First-principles data

trigonal Mo1 Pt3 Se10 Sn1 in P3m1, no. 156 | GFN1-xTB (tight binding) | atomic volume: 19.0 Å^3/atom
tetragonal Ag2 Au8 Nb1 Ta1 in P4/mmm, no. 123, -1.5% axial strain in the [001] direction | PBEsol | atomic volume: 16.9 Å^3/atom
Sc2Ni2O7 in Fd-3m | r2SCAN | atomic volume: 9.7 Å^3/atom
orthorhombic germane (GeH4) in Pmma, no. 51 | rev-vdW-DF2 | atomic volume: 13.5 Å^3/atom
Ta in Im-3m | PBEsol | atomic volume: 17.7 Å^3/atom [expt.: volume 18.01 Å³/atom (diffraction)]
hexagonal Ag2 Al3 Cu1 Y3 in P-62m, no. 189 | PBEsol | atomic volume: 20.0 Å^3/atom
tetragonal Co4 Ni4 Pt1 in I4/mmm, no. 139 | r2SCAN | atomic volume: 11.2 Å^3/atom
monoclinic Ag1 Ba1 Cr1 Te3 in P21/m, no. 11, spin polarisation off | PBEsol | atomic volume: 26.2 Å^3/atom
tetragonal Ni7 Pd5 Sc2 Ti2 in I-42m, no. 121, under biaxial strain of -3% in the (001) plane | MACE-MPA-0 (machine-learned potential) | atomic volume: 13.3 Å^3/atom
trigonal As2 Sc3 Te1 in P-3m1, no. 164 | PBEsol | atomic volume: 21.4 Å^3/atom
orthorhombic As1 Mn3 in Cmcm, no. 63 | PBEsol (remark: not the ground state) | atomic volume: 12.2 Å^3/atom
tetragonal Ag2 F8 Sr1 in I422, no. 97 | vdW-DF-cx | atomic volume: 15.8 Å^3/atom
tetragonal Mo1 Nb12 W3 in I4/mmm, no. 139 | MACE-MPA-0 (machine-learned potential) | atomic volume: 17.6 Å^3/atom
trigonal Pb2 S1 Sn4 Te5 in P3m1, no. 156, +1.5% axial strain in the [11-20] direction | mBEEF | atomic volume: 32.2 Å^3/atom
CaCu2O3 in Pmmn | r²SCAN+D3(BJ)-ATM | atomic volume: 12.0 Å^3/atom
C5H4O3 in P21/c | HSE06+D3 | atomic volume: 9.9 Å^3/atom [expt.: volume 10.32 Å³/atom (293 K, diffraction)]